First-principles data

compound; symmetry; case; method; remark; result; expt.
β-indium(II) selenide; -; under 1 GPa pressure; PBE+D3(BJ); -; lowest optical phonon at the zone centre (negative if imaginary) 21.04 cm⁻¹; -
NaBiSSe; I41md; -; DFT-PBE; doubtful; lowest optical phonon at the zone centre (negative if imaginary) -96.78 cm⁻¹; -
TiSiC2; P3m1; -; PET-MAD-S 1.6 (machine-learned potential); -; lowest optical phonon at the zone centre (negative if imaginary) 119.8 cm⁻¹; -
SnNbSr2O6; P4/mmm; -; PW91; -; lowest optical phonon at the zone centre (negative if imaginary) -116.9 cm⁻¹; -
ZnCdSSe; P3m1; under 4 GPa pressure; DFT-PBEsol; -; lowest optical phonon at the zone centre (negative if imaginary) 35.27 cm⁻¹; -
wurtzite-derived beta-copper(I) gallium oxide; -; -1% isotropic strain within the (100) plane; DFT-PBEsol; -; lowest optical phonon at the zone centre (negative if imaginary) 57.65 cm⁻¹; -
Hg2SSe; P3m1; -2.25% biaxial strain parallel to (0001), zero out-of-plane strain; DFT-PBE; -; lowest optical phonon at the zone centre (negative if imaginary) 18.75 cm⁻¹; -
trigonal tellurium; -; +1.6% uniaxial deformation along [11-20]; r2SCAN+D3(BJ)-ATM; -; lowest optical phonon at the zone centre (negative if imaginary) 86.08 cm⁻¹; -
Mn2Cd2PAs; P4mm; -; MACE-MPA-0 (machine-learned potential); -; lowest optical phonon at the zone centre (negative if imaginary) 66.16 cm⁻¹; -
In3AlSb2As2; C2; -; DFT-PBEsol; -; lowest optical phonon at the zone centre (negative if imaginary) 46.24 cm⁻¹; -
Y6ScGaN8; C2/m; -; PET-OMat-S+D3(BJ) (machine-learned potential); -; lowest optical phonon at the zone centre (negative if imaginary) -52.71 cm⁻¹; -
w-aluminium nitride; -; +1% uniaxial deformation along [11-20]; DFT-PBEsol; -; "lowest optical phonon at the zone centre (negative if imaginary) 235.3 cm⁻¹; mean electronic relative permittivity 4.573; long-wavelength refractive index (mean over directions) 2.139"; "unstrained AlN (P63mc): electronic permittivity 4.6; unstrained AlN (wurtzite, P63mc): refractive index 2.15 (300 K, infrared)"
Sn3S2Te; P-3m1; -; DFT-r2SCAN; -; lowest optical phonon at the zone centre (negative if imaginary) -80.50 cm⁻¹; -
Sn4Ge9C3; P3m1; -; DFT-r2SCAN; -; lowest optical phonon at the zone centre (negative if imaginary) 28.03 cm⁻¹; -
Na2Be3S4; P-6m2; -; DFT-PBE; doubtful; lowest optical phonon at the zone centre (negative if imaginary) 53.80 cm⁻¹; -
Ni3PtGe2Si2; Pm; -; SevenNet-0 (machine-learned potential); -; lowest optical phonon at the zone centre (negative if imaginary) 71.96 cm⁻¹; -
In3P2As; P63mc; -; GFN1-xTB (tight binding); -; lowest optical phonon at the zone centre (negative if imaginary) 23.19 cm⁻¹; -
PdCo2; P-3m1; -; PET-OMat-S (machine-learned potential); -; lowest optical phonon at the zone centre (negative if imaginary) 89.67 cm⁻¹; -
calcium difluoride (CaF2); P42/mnm; +1.2% isotropic strain within the (001) plane; DFT-PBE; -; "lowest optical phonon at the zone centre (negative if imaginary) 69.40 cm⁻¹; mean electronic relative permittivity 2.064; long-wavelength refractive index (mean over directions) 1.437; birefringence (extraordinary less ordinary index) 0.033"; "CaF2 (Fm-3m): size of the birefringence 0.0025 (evaporated film, from columnar microstructure, optic axis normal to film); unstrained CaF2 (Fm-3m): electronic permittivity 2.02 (295 K, infrared reflectivity), refractive index 1.4 (approximate)"
α-quartz BeF2; P3121; -0.75% biaxial strain in the (0001) plane; DFT-PBEsol; -; "lowest optical phonon at the zone centre (negative if imaginary) 91.36 cm⁻¹; mean electronic relative permittivity 1.843; long-wavelength refractive index (mean over directions) 1.358; birefringence (extraordinary less ordinary index) 0.004"; unstrained BeF2 (amorphous): refractive index 1.275 (visible light, printed wavelength doubtful)
zinc-blende SiGe; F-43m; +2% uniaxial deformation along [111]; PET-OMAD-S (machine-learned potential); -; lowest optical phonon at the zone centre (negative if imaginary) 392.6 cm⁻¹; -
ZnHgCdS3; P3m1; -; SevenNet-0 (machine-learned potential); -; lowest optical phonon at the zone centre (negative if imaginary) 31.24 cm⁻¹; -
AlGaAs2; P-4m2; on the lattice of AlGaP2; PBEsol+D3; -; lowest optical phonon at the zone centre (negative if imaginary) 46.52 cm⁻¹; -
indium(III) nitride (InN); F-43m; -2.4% isotropic strain within the (001) plane; DFT-PBEsol; -; lowest optical phonon at the zone centre (negative if imaginary) 458.2 cm⁻¹; -